We ran DFT-r2SCAN on Ag4Sr2Te3S in Amm2 (remark: doubtful) and found that its directionally averaged hole effective mass (harmonic mean) is 0.709 m_0.

When a neutral vacant gold site in In4AuNi in P4/mmm (24-site supercell) is calculated with optPBE-vdW, the electronic DOS in a window of about ±0.4 eV centered on the Fermi energy is 0.476 states/eV per atom.

When SrCaMgP2 in Cmc21 is calculated with PET-OMat-S (machine-learned potential), the volume is 25 A^3/atom.

When In5ScCN5 in P1 (close dopant pair) is calculated with DFT-HSE06, the calculated width of the largest electronic gap close to EF is 1.042 eV and the calculated HOMO-LUMO gap is 1.042 eV.

When Ga4Ca3Si2 in C2/m is calculated with DFT (LDA), the electronic DOS in a window of about ±0.2 eV centered on the Fermi energy is 0.311 states/eV per atom.

We ran vdW-DF3-opt2 on the (100) BiCaS2Br surface in C2/m (13.2-Å-thick slab) and found that its electron affinity is 4.5 eV.

We ran r2SCAN+D3(BJ) on the (010) KRbSe5 surface in Cm (12.6-Å-thick slab) and found that its IP is 4.5 eV.

We ran r2SCAN+rVV10 on ZrTiCrN3 in I4mm and found that its calculated energy gap is 0.0 eV.

We ran DFT-r2SCAN on a neutral Cu vacancy in Ti3Cu2O in P4132 (24-atom cell) and found that its electronic DOS in a window of about ±0.4 eV centered on the Fermi energy is 0.918 states/eV per atom.

When an iron atom occupying an iridium lattice site in Cu3Au-type Ir3Ta (sublattice concentration 1/24) is calculated with DFT-PBEsol, the electronic DOS in a window of about ±0.4 eV centered on the Fermi energy is 0.474 states/eV per atom.

When an iron atom occupying an aluminum lattice site in L10 AlTi (x_Fe = 12.5%) is calculated with HSE12 (remark: doubtful: the cells may be in different spin or electronic states, so their differences needn't come from the stated change), the electronic DOS in a window of about ±0.4 eV centered on the Fermi energy is 0.324 states/eV per atom.

We ran DFT-PBEsol on the (11-20) Ga3InAsSb3 surface in R3m (10.8-Å-thick slab) and found that its IP is 4.6 eV.

We ran DFT-HSE06 on a neutral vacant copper site (site 1 of 2) in Cu2Nb in P63/mmc (Cu-rich case, periodic cell with 36 atoms) (remark: doubtful: it includes the strain energy of another functional's geometry) and found that its defect formation enthalpy ΔHf is 1.3 eV.

When the (010) surface of NaHClBr in Cm (6.6 Å film) is calculated with GW (G0W0@r2SCAN) (remark: doubtful), the calculated minimum direct energy gap is 8.168 eV.

We ran rMS-RPBEl on the (010) Al7Ga2W2 surface in C2/m (8.1-Å-thick slab) and found that its work function is 3.9 eV.

When Cs3Ag3AsP in R3m is calculated with PET-OMat-S+D3(BJ) (machine-learned potential), the volume is 32 A^3/atom.

As measured, Co2C (Pnnm) has a = 4.447, b = 4.371, c = 2.897 Å (X-ray powder diffraction, on the paper's own axes) and a density of 7.67 g/cm³ (X-ray density). When Co2C in Pnnm is calculated with DFT-r2SCAN, the length of lattice vector a is 4.329 Å, the length of lattice vector b is 4.323 Å, the unit-cell edge length c is 2.859 Å, the crystal density is 8.062 g/cm^3, the mean nearest-neighbor separation is 1.885 Å and the average bond length from C to its 6 closest atoms is 1.887 Å.

We ran SG4 on the (110) BiAg2SbSe4 surface in Imma (14.3-Å-thick slab) (remark: doubtful: it includes the strain energy of another functional's geometry) and found that its surface energy is 0.3 J/m².

When an iridium atom occupying a vanadium lattice site in V2Zn3O8 in Cmce (sublattice concentration 1/4) is calculated with DFT-PBEsol, the substitution energy is 8.5 eV.

We ran DFT-PBEsol on the (110) surface of FeRhPd in P4/nmm (7.6 Å film) and found that its electronic DOS in a window of about ±0.2 eV centered on the Fermi energy is 1.260 states/eV per atom, its near-EF spin polarization is -8.33 % and its highest spin moment of any atom is 3.107 μB.

We ran DFT-PBEsol on the (100) RuLaAsO surface in P4/nmm (4.1-Å-thick slab) and found that its surface energy is 1.4 J/m².

When Cd3SSe2 in Cc is calculated with DFT-PBEsol, the volume is 27 A^3/atom.

When PdCaAs2 in Cmcm is calculated with PET-OMat-S (machine-learned potential), the lowest optical phonon frequency at Γ (imaginary shown as negative) is 50.80 cm⁻¹.

We ran DFT-HSE06 on the (010) YB2C surface in Pbam (6.8-Å-thick slab) (remark: doubtful: it includes the strain energy of another functional's geometry) and found that its surface energy is 2.6 J/m².

When NiSe5SF2 in P1 is calculated with r2SCAN+rVV10 (remark: doubtful: it includes the strain energy of another functional's geometry), the mixing energy relative to NiS6F2 and NiSe6F2 in the P-1 structure is 8.339 meV/atom.

We ran DFT-PBEsol on a thin (110)-oriented layer of Ag4NiSc5 (thickness: approx. 9 Å, indexing: ordered cell, substitution: Cu for outermost Ag) and found that its work function is 3.4 eV.

We ran DFT-HSE06 on GeSi2 in P21/m and found that its shortest distance between non-H atoms is 2.353 Å.

We ran DFT-r2SCAN on a neutral vacant nickel site (next to 7 Cu, 1 Ni and 4 Pt) in Cu9Ni3Pt4 in Amm2 (32 atoms per supercell, pure elements as reference) and found that its defect formation enthalpy ΔHf is 1.1 eV.

We ran DFT-r2SCAN on Sn2PbGe2STe4 in P1 (remark: doubtful) and found that its directionally averaged hole effective mass (harmonic mean) is 0.170 m_0.

We ran DFT-PBEsol on a neutral aluminum-on-yttrium antisite defect (11-fold site) in AlGa2Y6 in P-62m (27 atoms per supercell, pure elements as reference) and found that its defect formation enthalpy ΔHf is 0.6 eV.

We ran DFT-r2SCAN on the (11-20) surface of Sc4Ru2ZnGa in R-3m (11.4 Å film) and found that its surface energy is 1.6 J/m².

We ran GAM on the (100) SnPb4Se5 surface in Immm (6.4-Å-thick slab) (remark: doubtful: it includes the strain energy of another functional's geometry) and found that its surface energy is 0.4 J/m².